First-principles data

compound & space group & case & theory & result & expt. \\
\hline
hexagonal HfNb₅N₆ & P-6m2 & - & DFT-PBEsol & energy of formation -1.4 eV/atom & - \\
rhombohedral La₄Ti₃O₁₂ & R-3 & -1.2% biaxial strain in the (11-20) plane & HISS & theoretical smallest direct gap 5.207 eV & unstrained La4Ti3O12 (R-3): band gap = 3.9 eV (powder, diffuse reflectance) \\
ScIn2N3 & Cmc21 & - & DD-r2SCANH & theoretical smallest direct gap 2.163 eV & - \\
LaCuC2 & Amm2 & - & DFT-r2SCAN & volume 15 Å³/atom & - \\
tetragonal LaTi₂AlC & P4/mmm & - & DFT-PBEsol & volume 18 Å³/atom & - \\
AgSn2 & Fm-3m & +0.8% biaxial strain in the (111) plane & DFT-HSE06 & lowest optical phonon at the zone centre (negative if imaginary) 82.48 cm⁻¹ & - \\
orthorhombic RuRh₃ & Pmmm & - & RPA@r2SCAN & energy of formation 0.0 eV/atom & - \\
orthorhombic TiO₂ & Pna2₁ & - & DFT-HSE06 & theoretical smallest direct gap 5.008 eV & TiO2 (anatase, I41/amd): smallest direct gap = 3.98 eV (experiment quoted from earlier work) \\